Computed values

orthorhombic YAgOS in Pcca was studied in DFT-r2SCAN, where its bulk modulus equals 80.9 GPa.

BaY4Si3O13 in P63 was studied in DFT-r2SCAN, where its bulk modulus equals 136 GPa.

cubic FeSi₆₄ in P4̄3m was studied in DFT-r2SCAN, where its bulk modulus equals 97.6 GPa.

orthorhombic ordered Ba₀.₆₂₅Sr₀.₃₇₅ in Pmm2 was studied in DFT-r2SCAN, where its bulk modulus equals 9.7 GPa.

TlAgS in Pnma was studied in DFT-r2SCAN, where its bulk modulus equals 29.2 GPa.

Within r2SCAN+rVV10, triclinic C₈H₁₂Cd₂O₁₁ in P1̄ is found to have a bulk modulus of 30.5 GPa.

Within DFT-r2SCAN, cubic VCoCuAl in F4̄3m is found to have a bulk modulus of 166 GPa.

triclinic ordered Hf₀.₅Ti₀.₅O₂ in P1 was studied in DFT-r2SCAN, where its bulk modulus equals 175 GPa. Experiment gives Hf0.5Ti0.5O2 (columbite-type (alpha-PbO2), disordered cations, Pbcn) a bulk modulus of 147 GPa (ceramic, 300 K, high-pressure x-ray diffraction).

Within DFT-r2SCAN, monoclinic NaYO₂ in C2/c is found to have a bulk modulus of 95.4 GPa.

Within r2SCAN+rVV10, monoclinic C₂H₄AgN₃S₂ in P2₁/c is found to have a bulk modulus of 18.4 GPa.

monoclinic Cs₂S₂O₃·H₂O in C2/m was studied in DFT-r2SCAN, where its bulk modulus equals 19.0 GPa.

Within DFT-r2SCAN, Sm7Rh3 in P63mc is found to have a bulk modulus of 52.9 GPa.

monoclinic Ba₂ScTaS₆ in P2₁/c was studied in DFT-r2SCAN, where its bulk modulus equals 75.6 GPa.

triclinic Mg₂Nb₂O₇ in P1̄ was studied in DFT-r2SCAN, where its bulk modulus equals 81.6 GPa.

CuHgSI in Pna21 was studied in r2SCAN+rVV10, where its bulk modulus equals 40.4 GPa.

Within DFT-r2SCAN, hilgardite-type Pb₂B₅O₉Br is found to have a bulk modulus of 71.3 GPa.

tetragonal LaRhPO in P4/nmm was studied in DFT-r2SCAN, where its bulk modulus equals 104 GPa.

Within r2SCAN+rVV10, monoclinic AsP₃ in Cm is found to have a bulk modulus of 16.5 GPa.

trigonal V₁₀Ge₆C in P3̄1m was studied in DFT-r2SCAN, where its bulk modulus equals 171 GPa.

Within DFT-r2SCAN, tetragonal SrRuPdAs₂ in I4̄m2 is found to have a bulk modulus of 77.0 GPa.

Within DFT-r2SCAN, monoclinic NbV₃W in C2/m is found to have a bulk modulus of 165 GPa.

Within DFT-r2SCAN, orthorhombic Pd₅Pt₆Ag in Immm is found to have a bulk modulus of 212 GPa.

BiScO3 in R-3 was studied in DFT-r2SCAN, where its bulk modulus equals 109 GPa.

Zn4O(AsO4)2 in P21/c was studied in DFT-r2SCAN, where its bulk modulus equals 104 GPa.

Within DFT-r2SCAN, orthorhombic Sr₂ScInS₅ in Cmc2₁ is found to have a bulk modulus of 45.0 GPa.

Within DFT-r2SCAN, Ga2Si2O7 in C2/m is found to have a bulk modulus of 175 GPa.

hexagonal La₆PdZn₂ in P6̄2m was studied in DFT-r2SCAN, where its bulk modulus equals 31.8 GPa.

hexagonal ZrRu₃B₂ in P6/mmm was studied in DFT-r2SCAN, where its bulk modulus equals 267 GPa.

orthorhombic SiO₂ in Cmcm was studied in DFT-r2SCAN, where its bulk modulus equals 126 GPa. As measured, SiO2 (amorphous, fused silica) has a bulk modulus of 36.6 GPa.

Within DFT-r2SCAN, La2CoRh4P3 in P-4m2 is found to have a bulk modulus of 159 GPa.

orthorhombic Y₃MgRuIr₂Zn₂ in Amm2 was studied in DFT-r2SCAN, where its bulk modulus equals 109 GPa.

monoclinic PbZrO₃ in Cm was studied in DFT-r2SCAN, where its bulk modulus equals 116 GPa. When PbZrO3 (orthorhombic (I), Pbam) is measured, the bulk modulus is 154 GPa (Birch-Murnaghan fit with K' fixed at 4, high-pressure X-ray diffraction).